formula; space group; system; theory; remark; result; expt.
hafnium palladium cobalt silicide HfPd2CoSi4; Pm, No. 6; -; PET-OMat-S (machine-learned potential); doubtful: it relaxed to a cell whose proportions differ from the given one's by over 8%; energy of formation -0.47 eV per atom; -
D019 Fe3Ge; -; -3.6% biaxial strain parallel to (0001), zero out-of-plane strain; MS2; -; "density of states within about 0.2 eV of the Fermi level 0.530 states/eV per atom; spin polarisation near the Fermi level -4.77 %; largest spin moment on one atom 2.148 μB; energy relative to the unstrained cell 51.70 meV/atom; mean in-plane stress, positive in tension -22.03 GPa"; unstrained Fe3Ge (hexagonal kagome, Mn3Sn type, P63/mmc): ordered moment = 2 μB (for Fe)
scandium nickel telluride Sc7Ni2Te2; Imm2, No. 44; +3% [100] uniaxial strain, lateral dimensions fixed; SevenNet-l3i5 (machine-learned potential); -; "energy relative to the unstrained cell 5.422 meV/atom; uniaxial stress, positive in tension 2.638 GPa"; -
Ce-Ag-Cd compound CeAgCd2; Fm-3m, No. 225; -; OFR2; -; net moment 0.26 μB per atom; -
CaHgPH; P63mc, No. 186; -; MACE-MPA-0 (machine-learned potential); -; volume 19.5 Å³ per atom; -
Fe4STe3; P4mm; -; DFT-HSE06; -; net moment 0.93 μB per atom; -
Fe2MnPd; Fm-3m; -; MS-PBEl; -; net moment 2.42 μB per atom; -
C2H6Cd; P21/c, No. 14; at 6 GPa; PET-OMAD-S+D3(BJ) (machine-learned potential); doubtful: it relaxed to a cell whose proportions differ from the given one's by over 8%; volume 7.3 Å³ per atom; C2H6Cd (P21/c) at ambient pressure: volume = 11.16 Å³/atom (150 K, diffraction)
Mg-Ta-Pd compound MgTaPd6; P4/mmm, No. 123; -; HISS; -; computed band gap 0.00 eV; -
Ti-Ni compound Ti7Ni; Im-3m, No. 229; -; r2SCAN+rVV10; doubtful: it includes the strain energy of another functional's geometry; energy of formation 0.05 eV per atom; -
magnesium zinc selenide MgZn3Se4; P-43m, No. 215; -; DFT-PBEsol; -; "hole mass (harmonic mean over directions) 0.276 m_e; shear modulus (Hill average) 23.77 GPa; Young's modulus (Hill average) 62.98 GPa; elastic constant C11 79.66 GPa; elastic constant C12 50.05 GPa"; -
Cs2In3I2Br3; C2/m, No. 12; -; SevenNet-0 (machine-learned potential); doubtful: it relaxed to a cell whose proportions differ from the given one's by over 8%; lowest optical phonon at the zone centre (negative if imaginary) -25.48 cm⁻¹; -
Cu2CdGeTe4; I-4, No. 82; (001) in-plane biaxial strain of -1.5%; DFT-r2SCAN; -; strain normal to the (001) plane 1.757 %; -
Na2PtC6N6; P-31m; +0.5% biaxial strain in the (0001) plane; DFT-HSE06; -; strain normal to the (0001) plane -0.489 %; -
lead magnesium chloride PbMg2Cl6; P-31m, No. 162; -; HSE12s; -; "computed smallest direct gap 5.290 eV; median energy of the optical transitions 10.39 eV"; -
Mg-Au-Ga compound Mg2Au2Ga; Immm, No. 71; -; DFT-PBEsol; -; density of states within about 0.2 eV of the Fermi level 0.279 states/eV per atom; -
epsilon-indium monoselenide; -; uniaxial [11-20] strain of +2.4%; r2SCAN+D3(BJ); -; computed smallest direct gap 0.645 eV; unstrained InSe (P-6m2): band gap = 1.31 eV (4 K, near-band-edge photoluminescence peak)
Zn6NAsBi2; Fm-3m, No. 225; -; DFT (LDA); -; density of states within about 0.2 eV of the Fermi level 0.461 states/eV per atom; -
Fe2BC; P-6m2, No. 187; -; DFT-PBEsol; -; volume 7.8 Å³ per atom; -
tungsten molybdenum nitride WMo5N3; P3m1, No. 156; (0001) in-plane biaxial strain of +3%; vdW-DF-C09; -; computed band gap 0.00 eV; -
Ti-Co-Mg compound Ti2Co3Mg2; R3m, No. 160; -; SevenNet-l3i5 (machine-learned potential); -; bulk modulus 99 GPa; -
Sc2AgCu2; I4/mmm; -; DFT-r2SCAN; -; volume 16.9 Å³ per atom; -
La-Pt-Pd compound La3Pt7Pd2; R-3m, No. 166; -; DFT-r2SCAN; -; volume 19.3 Å³ per atom; -
CuAu-ordered copper indium sulfide; -; uniaxial [110] strain of -0.5%; MS2; -; volume 21.2 Å³ per atom; unstrained CuInS2 (I-42d): volume = 21.22 Å³/atom (diffraction)